Simulation summary

PBE+D3(BJ) predicts that WSSe (P-3m1, #164) (biaxial ε∥ = +3%, (0001) plane) has a total energy per atom referenced to zero strain of 25.77 meV per atom and an average in-plane stress (σxx + σyy)/2 (tensile > 0) of 7.130 GPa. PBE0@PBE predicts that a nanosheet of MoSSe (isotropic in-plane strain of -2%) has a theoretical band gap of 2.8 eV. HSE06@PBE gives a nanosheet of Ga5In3Se8 (remark: doubtful) an ionization potential (IP) of 6.2 eV. LDA predicts that TiNiLa2O6 (P4/mmm, #123) (remark: doubtful) has a largest single-site spin moment (m_max) of 0.411 μ_B. When TiNiLa2O6 (P21/c) is measured, the ordered moment is 2.05 μB (for Ni, 1.5 K, neutron powder diffraction). WC gives HfTa3 (Cmmm) a density of states within about 0.2 eV of the Fermi energy of 1.470 states/eV per atom. TPSS predicts that MoSi (P213, #198) (remark: doubtful: it includes the strain energy of another functional's geometry) has a ΔHf of -0.4 eV atom⁻¹. r2SCAN predicts that Zn3Ni10Si3 (Amm2, #38) has a density of states within about 0.4 eV of the Fermi energy of 0.482 states/eV per atom. LDA predicts that Cs3IBr2 (P-6m2, #187) has a conduction-band effective mass of 0.33 m₀. PBE predicts that TiSe (Pnma) has a density of states within about 0.4 eV of the Fermi energy of 0.617 states/eV per atom. CHGNet 0.3.0 (machine-learned potential) predicts that CuCoBa2O6 (P-3m1, #164) (uniaxial strain ε = -1.5% along [0001]) has a total energy per atom referenced to zero strain of 1.091 meV per atom and a σ (uniaxial, tension positive) of -1.398 GPa. PET-MAD-S 1.6 (machine-learned potential) predicts that Al2YScN4 (P2/m, #10) has a minimum optical phonon frequency ω_min at the Γ point (imaginary modes negative) of 139.0 cm^-1. PBE+D3(BJ) predicts that W2S3Te (P-6m2, #187) (P3m1 atomic arrangement with 15% mixed pairs) has a ΔE relative to the P3m1 ordered structure (20% unlike pairs) of 5.073 meV per atom.